[GGA-PBEsol] tetragonal CuScS2 [I-42d]: atomic volume = 20.2 A^3/atom; vs experiment: CuScS2 (P3m1): volume = 18.40 Å³/atom (diffraction)
[r2SCAN meta-GGA] orthorhombic Ga2Te3 [Imm2]: atomic volume = 32.2 A^3/atom
[SevenNet-0 (machine-learned potential)] Cu2MnSnSSe3 [Cm]: atomic volume = 23.3 A^3/atom
[r2SCAN+D3(BJ)-ATM] trigonal Ga2SeS [P3m1]: atomic volume = 23.2 A^3/atom
[GGA-PBEsol] tetragonal LaPt2Al2 [P4/mmm]: atomic volume = 19.4 A^3/atom
[r2SCAN+rVV10] hexagonal Ta2RhAl3 [P6_3/mmc]: atomic volume = 15.1 A^3/atom
[r2SCAN meta-GGA] B11 TiAg [P4/nmm]: atomic volume = 17.1 A^3/atom; vs experiment: TiAg (P4/mmm): volume = 17.17 Å³/atom (diffraction)
[DFT-LDA] tetragonal WSi [P4/nmm]: atomic volume = 13.8 A^3/atom
[rVV10] triclinic CaReBr5Cl [P1] (remark: not the ground state): atomic volume = 30.3 A^3/atom
[MACE-MPA-0 (machine-learned potential)] tetragonal Sc4Zr2In2ON [I4/mmm]: atomic volume = 18.1 A^3/atom
[optPBE-vdW] orthorhombic SrCu2Te2 [Fmmm]: atomic volume = 25.1 A^3/atom
[WC] monoclinic B2SiGe3P2 [C2]: atomic volume = 16.4 A^3/atom
[GGA-PBEsol] L12 Al3Y: atomic volume = 18.8 A^3/atom
[GGA-PBEsol] tetragonal YCr2SiP [I4mm] (remark: not the ground state): atomic volume = 14.9 A^3/atom
[DFT-LDA] thortveitite-type In2Si2O7: atomic volume = 11.7 A^3/atom; vs experiment: volume = 11.89 Å³/atom (300 K, diffraction)
[DFT-LDA] cubic Ba3MgO [Pm-3m], (001) plane strained biaxially by +1%: atomic volume = 31.9 A^3/atom
[r2SCAN+rVV10] trigonal PtSnTe3S [P3m1], ε_[11-20] = -1%, uniaxial: atomic volume = 26.3 A^3/atom
[PET-OMat-S (machine-learned potential)] Ti3InN [Pm-3m], +1% biaxial strain in the (001) plane: atomic volume = 15.0 A^3/atom
[r2SCAN+SOC] cubic NbIrSi [F-43m]: atomic volume = 17.4 A^3/atom; vs experiment: NbIrSi (Pnma): volume = 14.76 Å³/atom (diffraction)
[GGA-PBEsol] rhombohedral CsRbBr2 [R-3m], under 3 GPa pressure: atomic volume = 37.1 A^3/atom
[GGA-PBEsol] NbRh2Cu [P4/mmm]: atomic volume = 13.8 A^3/atom
[WC] monoclinic Ba4Mg2Sb3As [Cm]: atomic volume = 35.8 A^3/atom
[optPBE-vdW] orthorhombic WCuAl [Fmmm]: atomic volume = 14.7 A^3/atom
[r2SCAN meta-GGA] Ir2PtNi [I-4m2], +1.5% biaxial strain in the (001) plane: atomic volume = 13.8 A^3/atom
[PBE0] CsCl-type KH [Pm-3m], (001) plane strained biaxially by +2.4%: atomic volume = 20.5 A^3/atom; vs experiment: unstrained KH (Fm-3m): volume = 23.15 Å³/atom (diffraction)
[AM05] monoclinic MgHgZn2Te4 [Cm]: atomic volume = 31.2 A^3/atom
[HISS+SOC] AlPO4 [P21]: atomic volume = 16.1 A^3/atom; vs experiment: AlPO4 (P3121): volume = 12.89 Å³/atom (diffraction)
[r2SCAN meta-GGA] tetragonal In3GaP4 [P-4m2]: atomic volume = 24.3 A^3/atom
[GGA-PBEsol] IrB [P63/mmc]: atomic volume = 10.3 A^3/atom
[TM] tetragonal HfPdCuSi2 [I-4m2]: atomic volume = 14.6 A^3/atom
[HSE06 hybrid DFT] rhombohedral Be2Zn3Se4Te [R3m], (11-20) plane strained biaxially by -2%: atomic volume = 21.2 A^3/atom
[GGA-PBEsol] delafossite ScCuO2 [R-3m]: atomic volume = 12.5 A^3/atom; vs experiment: volume = 12.75 Å³/atom (diffraction)